First-principles data

Cr23C6-type B6Fe23 in Fm-3m by r²SCAN → bulk modulus 191 GPa
N4TiW3 in Pm-3m by r²SCAN → net magnetic moment 0.00 μB per atom
ZrVSi in P4/nmm by r²SCAN → relative energy of the half-Heusler form 612 meV per atom
β-NaFeO2-type MgN2Si by r²SCAN → bulk modulus 186 GPa [experimental value: bulk modulus = 184 GPa (powder)]
BaCr2As2 in I4/mmm by GGA-PBEsol → largest atomic moment 1.93 μB, magnetisation 0.00 T, size of the spin polarisation at Fermi level 0.00 %, lead of parallel spins over the best other order -133 meV per magnetic atom [experimental value: ordered moment = 1.88 μB (for Cr, at 2 K, by neutron diffraction, on a powder)]
α-BaHfO8P2 by r2SCAN0 → formation energy -3.18 eV per atom
Ag3F3MoO3 in R3 by r²SCAN → volume 13.9 Å³ per atom
orthorhombic Sr2Ge in Pnma by HSE → Young's modulus in HSE06 44 GPa, shear modulus 17.8 GPa, bulk modulus in HSE06 29 GPa, polycrystalline Poisson's ratio 0.246
Li2N2Zr in P-3m1 by r²SCAN → bulk modulus 143 GPa
NiO2Rb2 in I4/mmm by r2SCAN+U → density 3.85 g/cm³, energy above competing phases -57 meV/atom
SeSi3Te2 in P-3m1 by r2SCAN+rVV10 → shear modulus 51 GPa, Young's modulus 119 GPa
colquiriite-type CaCrF6Li by r2SCAN+U (remark: the magnetic order is undecided) → net magnetic moment 0.33 μB per atom
chalcopyrite LiInTe2 in I-42d by r2SCAN+rVV10 → formation energy -0.75 eV per atom
ordered Sr0.5Ca0.5CO3 in Pmc2_1, (102)-oriented surface by r²SCAN → surface energy 0.54 J/m²
Al2GaMn in I4/mmm by r²SCAN → net magnetic moment 0.00 μB per atom
Ni2GaGe3 in C2221 by r²SCAN → volume 14.5 Å³ per atom